Simulation summary

| Formula | Symmetry | System | measured | Theory | Remark | Calculated band gap [eV] |
|---|---|---|---|---|---|---|
| rhombohedral ordered Cd$_{0.4}$Zn$_{0.6}$S$_{0.8}$Te$_{0.2}$ | R3m | on the lattice of Mg2Zn3S4Te | - | HISS | - | 0.86 |
| ZnTe | P6422 | -1.6% uniaxial strain along [1-100] | unstrained ZnTe (zincblende, F-43m): band gap 2.28 eV (300 K) | GW (G0W0@r2SCAN) | - | 1.45 |
| tetragonal Nb$_{5}$VAl$_{2}$ | I4/mmm | - | - | HSE03 | - | 0.00 |
| rhombohedral ordered In$_{0.2}$Al$_{0.8}$P$_{0.8}$As$_{0.2}$ | R3m | - | - | TASK | - | 2.12 |
| rhombohedral ordered In$_{0.2}$Al$_{0.8}$P | R3m | - | - | DD-PBE0 | - | 1.82 |
| tetragonal YScIn$_{2}$N$_{4}$ | P4mm | +2% biaxial strain in the (001) plane, other dimensions held | - | vdW-DF3-opt1 | - | 0.58 |
| tetragonal ordered In$_{0.5}$Al$_{0.5}$Sb | P-4m2 | - | - | r2SCAN meta-GGA | - | 0.93 |
| Sr5N2S2 | C2/m | - | - | DD-RSH-CAM | - | 2.16 |
| In2GaAl2N5 | Imm2 | - | - | GW (G0W0@PBEsol) | - | 2.02 |
| monoclinic ordered In$_{0.25}$Al$_{0.25}$Ga$_{0.5}$Te$_{0.25}$Se$_{0.75}$ | Cm | - | - | HSE06+D3(BJ) | - | 1.27 |
| cubic ZrPd$_{3}$ | Pm-3m | - | - | optB86b-vdW | - | 0.00 |
| monoclinic AgVF$_{6}$ | C2/m | +2% uniaxial strain along [010], other dimensions held | - | r2SCAN meta-GGA | - | 1.21 |
| rhombohedral ordered Cd$_{0.25}$Mg$_{0.75}$O | R-3m | - | - | r2SCAN meta-GGA | - | 3.00 |
| Ag₂BeSnTe₄ | I4̄ | - | - | HSE06 hybrid DFT | - | 1.18 |
| rhombohedral CsClF$_{6}$ | R-3m | - | - | WC | - | 3.30 |
| tetragonal BaSr$_{2}$SnN | P4/mmm | - | - | LAK | - | 0.00 |
| monoclinic La$_{2}$GeCN$_{4}$F$_{2}$ | C2/m | - | - | HSE06 hybrid DFT | - | 3.34 |
| monoclinic ordered CaAl$_{1.5}$In$_{0.5}$O$_{4}$ | Pm | - | - | HSE06 hybrid DFT | - | 5.22 |
| antiperovskite Sc$_{3}$SnC | - | - | - | HSE06 hybrid DFT | - | 0.00 |
| trigonal GaAl$_{2}$PSb$_{2}$ | P3m1 | - | - | HSE06 hybrid DFT | - | 0.19 |
| ScInAl2N4 | P-4m2 | +2.4% biaxial strain in the (100) plane, other dimensions held | - | LDA (VWN) | - | 1.59 |
| AuSb | Cmcm | - | - | vdW-DF | doubtful: it relaxed to a cell whose proportions differ from the given one's by over 8% | 0.00 |
| cubic La$_{6}$LuScO$_{2}$ | Fm-3m | - | - | HISS+SOC | - | 0.00 |
| scheelite-type yttrium orthovanadate | - | - | YVO4 (zircon, I41/amd): band gap 3.8 eV (single crystal, optical absorption and reflectance) | rSCAN | - | 3.09 |